Computed values

Al<sub>3</sub>BaLa<sub>4</sub>Si<sub>7</sub> (P-6m2, No. 187) / PBEsol / net spin moment 0.00 μB per atom
La4AlN3 (P4mm) / r²SCAN / volume 20.9 Å³/atom
MoO3 (Cc) / HSE06 / theoretical energy band gap 3.86 eV [measured: MoO3 (Pnma): band gap = 2.9 eV (crystalline)]
C<sub>2</sub>CoLu (Amm2, No. 38) / r²SCAN / net spin moment 0.00 μB per atom
AgBi<sub>16</sub>Lu<sub>15</sub>O<sub>48</sub> (P1, No. 1) / HSEsol / enthalpy of formation -2.30 eV per atom
LiS<sub>4</sub>Se<sub>4</sub>Sn<sub>4</sub> (F-43m, No. 216) / r²SCAN / ρ 4.91 g/cc / ΔE vs. competing phases 5 meV per atom / E<sub>coh</sub> 3.40 eV per atom / N(E<sub>F</sub>) 0.20 per eV per atom
Ga<sub>4</sub>La<sub>3</sub>Ra (Pmmn, No. 59) / r2SCAN+rVV10 / enthalpy of formation -0.58 eV per atom
In<sub>2</sub>O<sub>32</sub>Sn<sub>15</sub>Sr<sub>15</sub> (Amm2, No. 38) / HSE06+D3 / net spin moment 0.00 μB per atom
KBaTaNb$_4$O$_9$ (P4mm) / r²SCAN / shear modulus 116 GPa / Young modulus 291 GPa
CGe<sub>3</sub>Sr<sub>2</sub>Th<sub>3</sub> (P6<sub>3</sub>/mcm, No. 193) / r²SCAN / ρ 7.79 g/cc / E<sub>coh</sub> 5.20 eV per atom / N(E<sub>F</sub>) 0.06 per eV per atom
indium monotelluride (P-62c, No. 190) / r²SCAN / ρ 5.12 g/cc / ΔE vs. competing phases 6 meV per atom / E<sub>coh</sub> 2.80 eV per atom [measured: InTe (tetragonal, I4/mcm): density = 6.29 g/cm³]
CeO<sub>6</sub>PtSr<sub>2</sub>(001) slab (P2<sub>1</sub>/c, No. 14), on: cation / r2SCAN+U / adsorption energy of CO at a cation site -1.94 eV / adsorption energy of H<sub>2</sub>O at a cation site -1.66 eV / relative energy of adsorption ΔE<sub>ad</sub>(CO) − ΔE<sub>ad</sub>(H<sub>2</sub>O) at a surface metal or metalloid ion -0.28 eV
Ca<sub>2</sub>O<sub>8</sub>TeW (P2/c, No. 13) / r²SCAN / ρ 5.51 g/cc / ΔE vs. competing phases 27 meV per atom / E<sub>coh</sub> 5.49 eV per atom
cadmium hydroxyfluoride (P6<sub>3</sub>mc, No. 186) / r2SCAN+rVV10 / m*<sub>DOS</sub>,e 0.39 mₑ / hole DOS mass 4.94 mₑ / closest approach in energy of the next band to the lowest conduction band in the vicinity of the CBM 2.21 eV / lightest principal electron mass 0.36 mₑ / largest principal value of the conduction-band effective mass tensor 0.47 mₑ / energy separation between the CBM and the opposite-spin conduction band edge 0.00 eV
Bi<sub>8</sub>Se<sub>9</sub> (R-3m, No. 166) / r2SCAN+rVV10 / net spin moment 0.00 μB per atom
ilmenite-type MnNiO<sub>3</sub> / r2SCAN+rVV10 / maximum local magnetic moment 2.42 μ_B / saturation magnetization 0.25 T / lowest energy among non-FM spin configurations, referenced to FM -118 meV per magnetic atom [measured: ordered moment = 2.2 μB (for Mn, neutron diffraction), saturation magnetisation = 0.126 T (ilmenite, 298 K)]
barium iodide (Fm-3m, No. 225) / HSE06 / enthalpy of formation -2.03 eV per atom [measured: BaI2 (Pnma): formation enthalpy = -602 kJ/mol, or -2.08 eV/atom (298 K)]
Fe<sub>3</sub>Ni (Cmmm, No. 65) / r²SCAN / ρ 8.18 g/cc / ΔE vs. competing phases 38 meV per atom / E<sub>coh</sub> 4.69 eV per atom / N(E<sub>F</sub>) 0.71 per eV per atom
half-Heusler CoNbSb / r2SCAN, from the Fermi surface / average plasma frequency ω<sub>p</sub> 3.02 eV
AuCs<sub>2</sub>(01-13) slab (P-3m1, No. 164) / r2SCAN+rVV10 / γ<sub>surf</sub> 0.14 J/m^2
CaHf<sub>2</sub>O<sub>6</sub>Sr (P4<sub>2</sub>/nmc, No. 137) / r²SCAN / enthalpy of formation -3.65 eV per atom
indium monoselenide (P-3m1, No. 164) / the study of doping limits (r2SCAN+rVV10, against HSE06's band edges) / p-type doping limit above the VBM -0.50 eV
Ge<sub>2</sub>InLa<sub>2</sub>(221) slab (P4/mbm, No. 127) / r²SCAN / γ<sub>surf</sub> 0.90 J/m^2
lithium disilicate (Pbcn, No. 60) / r²SCAN / volume 11.0 Å³/atom [measured: volume = 11.06 Å³/atom (diffraction)]